Calculated properties

With DFT-PBEsol, we obtain for the hafnium silicate (010) surface [Cmmm] (6.5 Å thick film) a mean NN distance of 1.825 Å, a slab thickness between the outermost nuclei of 5.860 Å and a shortest interatomic distance d<sub>min</sub> of 1.724 Å.
With DFT-PBE, we obtain for a neutral Pt-on-Mn antisite (Pt<sub>Mn</sub>) in Cu3Au-type Pt<sub>3</sub>Mn (32-atom host supercell, Mn-rich regime) a formation energy E<sub>f</sub> of 2.23 eV.
Calculations on the (110) surface of gamma-CuBr [F-43m] (11.9 Å film) with RPBE yield an electron affinity of 3.74 eV.
Calculations on the ruthenium (0001) surface (6.4 Å thick film) with LDA (VWN)+SOC yield an average DOS within approximately ±0.2 eV of the Fermi level of 0.922 states/eV per atom.
Calculations on Ni4InSb [P-6m2] with PET-OMat-S (machine-learned potential) yield a lowest Γ-point phonon frequency excluding acoustic modes (imaginary reported as negative) of 43.53 cm^-1.
With rSCAN, we obtain for the tetragonal zirconium oxysulfide (100) surface [P4/nmm] (5.4 Å thick film) a calculated electronic band gap of 1.96 eV.
With TPSS, we obtain for the Ge<sub>2</sub>STe (010) surface [Cm] (6.0 Å thick film) an ionisation energy of 4.74 eV.
With DFT-PBE, we obtain for the (010) surface of CoFe [P21/m] (10.0 Å film) an average DOS within approximately ±0.2 eV of the Fermi level of 0.916 states/eV per atom, a spin polarization ratio near the Fermi energy of -68.05 % and a highest spin magnetic moment among all atomic sites of 2.796 μB.
Calculations on the FeMo (010) surface [Cmme] (4.2 Å thick film) with DFT-PBE yield a work function Φ of 4.51 eV.
Calculations on the neutral Al vacancy (V<sub>Al</sub>) (site 2 of 2) in Al<sub>2</sub>GaLuO<sub>6</sub> [R3] (40-atom supercell) with DFT (LDA) yield a total spin moment per cell of 3.001 μB and a highest spin magnetic moment among all atomic sites of 0.354 μB.
Calculations on an ultrathin sheet of Mo<sub>2</sub>S<sub>3</sub>Se [P2<sub>1</sub>/m] (1 layer thick) with rev-vdW-DF2 yield a formation energy per atom of -0.88 eV/atom.
Calculations on Fe on the Co site (Fe<sub>Co</sub>) in cobalt disilicide [R-3m] (1-in-8 doping, with -2.25% equibiaxial strain parallel to (111)) with DFT (LDA) yield an average DOS within approximately ±0.4 eV of the Fermi level of 0.401 states/eV per atom.
With DFT (LDA), we obtain for an ultrathin sheet of PtSnS<sub>4</sub> [P2/m] (1 layer thick) an electron affinity of 5.15 eV.
Calculations on the Cr<sub>3</sub>Te<sub>4</sub> (110) surface [C2/m] (11.2 Å thick film) with hybrid DFT (HSE06) yield a calculated electronic band gap of 0.00 eV.
Calculations on dysprosium vanadate [I4<sub>1</sub>/amd] with MACE-MPA-0 (machine-learned potential) yield an average volume per atom of 13.9 Å^3/atom. In the lab, it shows a volume of 13.34 Å³/atom (diffraction).
With DFT-PBE, we obtain for the Ni<sub>2</sub>LuGe<sub>2</sub> (100) surface [I4/mmm] (4.0 Å thick film) an average DOS within approximately ±0.2 eV of the Fermi level of 0.620 states/eV per atom.
Calculations on Au substituting for Pt in Cs2PtC2 [P-3m1] (1 in 6) with hybrid DFT (HSE06) (remark: doubtful) yield a total spin moment per cell of 0.998 μB.
Calculations on D022 titanium trialuminide with DFT (LDA) yield an average DOS within approximately ±0.2 eV of the Fermi level of 0.439 states/eV per atom and a mean Fermi velocity ⟨v<sub>F</sub>⟩ of 4.566 10⁵ m/s.
With PET-MAD-S 1.6 (machine-learned potential), we obtain for the InCuSSe (11-20) surface [R3m] (6.0 Å thick film) a specific surface energy of 0.43 J m⁻².
Calculations on Ti4PdPt3Si4 [P-43m] with DFT (r2SCAN) yield a harmonic average of the effective mass of holes over crystal directions of 0.741 m_0.
With HSE06@PBE, we obtain for the HfSiC<sub>2</sub> (11-20) surface [R3m] (9.9 Å thick film) an electron affinity of 2.64 eV.
Calculations on the Zn<sub>2</sub>CaAs<sub>2</sub> (11-20) surface [P-3m1] (8.4 Å thick film) with DFT-PBE yield an ionisation energy of 4.18 eV.
With WC, we obtain for Br on the Te site (Br<sub>Te</sub>) (3-fold site) in a sheet of bismuth telluride (Br doping level: 16.7%) (remark: doubtful) a work function Φ of 4.25 eV.
With DFT-PBE, we obtain for Al<sub>2</sub>AsP [P-4m2] a highest phonon frequency at q = 0 for the cell used in the calculation of 402.7 cm^-1 and an energy of mixing ΔE<sub>mix</sub> (reference states: AlAs and AlP, both in space group F-43m) of 8.097 meV per atom.